DFT results

1. GaBAsSb (R3m, rhombohedral): PBE+D3(BJ) elastic constant C13 33.07 GPa, elastic constant C33 179.4 GPa, elastic constant C44 46.67 GPa, isotropic Poisson ratio (VRH) 0.213, calculated Vickers hardness (empirical relation) 8.458 GPa, longitudinal wave velocity of the polycrystalline aggregate 5.247 km/s
2. wurtzite CdS (P63mc): DFT (PBEsol) elastic constant C13 45.84 GPa, elastic constant C33 96.36 GPa, elastic constant C44 15.18 GPa, isotropic Poisson ratio (VRH) 0.371, longitudinal wave velocity of the polycrystalline aggregate 4.190 km/s, isotropic aggregate V_S 1.895 km/s; vs lab value: C13 = 48 GPa (greenockite, single crystal), C33 = 94.4 GPa (greenockite, single crystal, 298 K), C44 = 15.04 GPa (hexagonal, single crystal, constant electric field), Poisson's ratio = 0.364 (isotropic average of measured elastic constants), longitudinal speed of sound = 4500 m/s (hexagonal, point group 6mm, single crystal, extensional mode), transverse speed of sound = 1800 m/s (hexagonal, class 6mm, piezoelectrically stiffened shear mode v4D)
3. WS₂ (P6₃/mmc, hexagonal): PBE+D3(BJ) elastic constant C13 10.64 GPa, elastic constant C33 66.43 GPa, elastic constant C44 21.80 GPa, isotropic Poisson ratio (VRH) 0.199
4. HfTaC2 (P4/mmm): DFT (PBEsol) elastic constant C13 125.2 GPa, elastic constant C33 657.2 GPa, elastic constant C44 189.4 GPa
5. GaAl₂PAs₂ (I-4m2, tetragonal): DFT (PBE) elastic constant C13 50.48 GPa, elastic constant C33 107.7 GPa, elastic constant C44 54.22 GPa, isotropic Poisson ratio (VRH) 0.248, calculated Vickers hardness (empirical relation) 6.434 GPa, longitudinal wave velocity of the polycrystalline aggregate 5.845 km/s
6. RhNiAl₂ (P4/mmm, tetragonal): DFT (PBE) elastic constant C13 149.0 GPa, elastic constant C33 226.7 GPa, elastic constant C44 112.4 GPa
7. Cu₂HgHfS₄ (I-42m, tetragonal): DFT (PBEsol) elastic constant C13 71.35 GPa, elastic constant C33 99.98 GPa, elastic constant C44 16.60 GPa, isotropic Poisson ratio (VRH) 0.407, longitudinal wave velocity of the polycrystalline aggregate 3.962 km/s, isotropic aggregate V_S 1.565 km/s
8. MoN (P63/mmc), on the lattice of NbN: DFT (PBE) elastic constant C13 159.0 GPa, elastic constant C33 478.1 GPa, elastic constant C44 45.89 GPa
9. TiWC (P3m1, trigonal): DFT (r2SCAN) elastic constant C13 131.3 GPa, elastic constant C33 498.4 GPa, elastic constant C44 111.5 GPa, isotropic Poisson ratio (VRH) 0.282, longitudinal wave velocity of the polycrystalline aggregate 6.324 km/s, isotropic aggregate V_S 3.482 km/s
10. YI (P-3m1, trigonal): vdW-DF-cx elastic constant C13 9.96 GPa, elastic constant C33 45.07 GPa, elastic constant C44 10.30 GPa, isotropic Poisson ratio (VRH) 0.275
11. In2VCS (P-6m2): BLYP elastic constant C13 26.76 GPa, elastic constant C33 108.1 GPa, elastic constant C44 11.70 GPa, highest spin magnetic moment among all atomic sites 1.158 μ_B, isotropic Poisson ratio (VRH) 0.343, longitudinal wave velocity of the polycrystalline aggregate 4.084 km/s
12. HfZrN₂ (P4/mmm, tetragonal): vdW-DF elastic constant C13 104.6 GPa, elastic constant C33 500.0 GPa, elastic constant C44 109.3 GPa, isotropic Poisson ratio (VRH) 0.253, longitudinal wave velocity of the polycrystalline aggregate 6.481 km/s, isotropic aggregate V_S 3.725 km/s